DFT results

hexagonal TiPdAl (#194) by PET-OMat-S (machine-learned potential) => bulk modulus 138 GPa
triclinic C9H8BrNS (#2) by HSE06+D3 => computed smallest direct gap 3.127 eV
tetragonal CuGa4AlTe8 (#111), -1.5% strain applied along the [001] axis by DFT-HSE06 => computed band gap 1.07 eV
rhombohedral ScInTe2 (#166) by MACE-MPA-0 (machine-learned potential) => shear modulus (Hill average) 19.23 GPa, Young's modulus (Hill average) 46.84 GPa, elastic constant C11 54.38 GPa, elastic constant C12 8.65 GPa, elastic constant C13 17.25 GPa, elastic constant C33 54.90 GPa
orthorhombic ScGa2YN4 (#25) by DFT-HSE06 => formation energy -1.00 eV/atom
trigonal uranous-uranic oxide (#162) by DFT-PBEsol => volume 13.3 Å³/atom [experiment: volume = 15.12 Å³/atom (diffraction)]
orthorhombic UPb2 (#65) by DFT-PBEsol => density of states within about 0.2 eV of the Fermi level 2.212 states/eV per atom, spin polarisation near the Fermi level 69.05 %, largest spin moment on one atom 2.380 μB
cinnabar (mercury(II) sulfide) by r²SCAN+D3(BJ) => lattice constant c 9.557 Å, density 7.998 g/cm³, mean distance to the nearest neighbour 2.388 Å, shortest distance from Hg to another atom 2.388 Å [experiment: a = 4.15, c = 9.5 Å (cinnabar), density = 8.17 g/cm³ (red, hexagonal, 298 K)]